First-principles data

With r2SCAN, we obtain for monoclinic AlGaCd₂ [C2/m] a density of electronic states g(E) within roughly 0.2 eV on either side of the Fermi level of 0.323 states/eV per atom and a mean carrier speed at the Fermi energy of 13.27 10⁵ m/s.
With MACE-MPA-0 (machine-learned potential), we obtain for PbTe [P63/mmc] a V/N of 36 Å³ per atom. In experiments on PbTe (Fm-3m), the volume is 33.61 Å³/atom (298 K, diffraction).
With BEEF-vdW, we obtain for tetragonal Sc₂GeS [I4̄2d] a V/N of 27 Å³ per atom.
With HSE06, we obtain for monoclinic AuAg₂Pt₃Ca₃Sr₃ [C2] (+2.4% equibiaxial strain in (100)) a density of electronic states g(E) within roughly 0.4 eV on either side of the Fermi level of 0.347 states/eV per atom, a strain energy of 8.347 meV per atom and a mean in-plane stress σ∥ (positive = tensile) of 1.960 GPa.
Calculations on hexagonal copper(II) sulfide [P6₃mc] with PBEsol (remark: without LO-TO splitting) yield a highest-frequency Γ mode without LO–TO splitting of 333 cm-1. In experiments on CuS (hexagonal, P63/mmc), the highest zone-centre phonon is 474 cm⁻¹ (film, Raman spectroscopy).
Calculations on rhombohedral YInSc₂N₄ [R3̄m] with PET-OMAD-S (machine-learned potential) yield a V/N of 12 Å³ per atom.
With r2SCAN, we obtain for rhombohedral GaIn₄PAs₄ [R3m] a lattice constant a of 4.229 Å, a cell length c of 51.87 Å, a density of 5.330 g/cm^3, a mean nearest-neighbour distance of 2.555 Å, a shortest center-to-vertex distance in the Ga coordination polyhedron of 2.365 Å and a longest center-to-vertex distance in the Ga coordination polyhedron of 2.553 Å.
Calculations on K2AuCoO4 [Pm] with PBEsol yield a V/N of 18 Å³ per atom.
Calculations on tetragonal CuPdPtHf [I4̄m2] with BEEF-vdW yield a V/N of 16 Å³ per atom.
Calculations on tetragonal CuAg₂SiTe₄ [I4̄2m] (uniaxially strained by +1% along [001]) with r2SCAN yield a V/N of 29 Å³ per atom.
Calculations on chalcopyrite silver gallium selenide with r2SCAN yield a lowest Γ-point phonon frequency excluding acoustic modes (imaginary reported as negative) of 24.81 cm-1.
With LDA, we obtain for tetragonal Pt₂ScSi₂ [I4/mmm] (remark: doubtful: it includes the strain energy of another functional's geometry) a formation energy of -0.9 eV per atom.